crystal	space group	case	method	remark	result	expt.
Ga4TeSeS2	R3m	neutral Se vacancy, 32-atom cell, from the pure elements	PBE+D3(BJ)	-	ΔE_f 2.88 eV	-
alpha-tin monosulfide	-	two-dimensional structure, 2L	DFT-LDA	-	theoretical band gap E_g 1.19 eV	SnS (orthorhombic monolayer, Pnma): optical gap 1.4 eV (monolayer, UV-visible absorption)
Hg2Zn3S4Se	Imm2	(010) surface, 7.9 Å film	HSE	-	theoretical band gap E_g 1.90 eV	-
(10-10)-oriented wurtzite indium antimonide surface	-	12.1 Å thin film	LAK	-	theoretical E_g (direct) 0.818 eV	bulk InSb (zincblende, F-43m): band gap 0.18 eV (298 K)
(10-10)-oriented MoCrC2 surface	P-3m1, trigonal	7.3 Å thin film	GGA-PBE	doubtful	density of states within about 0.2 eV of the Fermi energy 0.532 states/eV per atom	-
ordered Mg0.5Cd0.5Sn0.5Si0.5O3	R3, rhombohedral	Va_{Mg}^0 defect, pure-element reservoirs, 70-atom supercell	MACE-MPA-0 (machine-learned potential)	-	ΔE_f 6.15 eV	-
TlGaPAs	P3m1	-	DFT-LDA	doubtful	density of states within about 0.2 eV of the Fermi energy 0.047 states/eV per atom	-
(10-10)-oriented wurtzite cadmium telluride surface	P6_3mc, hexagonal	3.9 Å thin film	DFT-LDA	-	electron affinity χ 3.75 eV	CdTe (F-43m): electron affinity 4.28 eV (p-type)